We ran r²SCAN on CsCl-type RuSc and found that its cell volume per atom is 16 Å3/atom. As measured, RuSc (Pm-3m) has a volume of 16.43 Å³/atom (diffraction).
When Sc2In2C (R-3m) is calculated with r²SCAN, the cell volume per atom is 20 Å3/atom.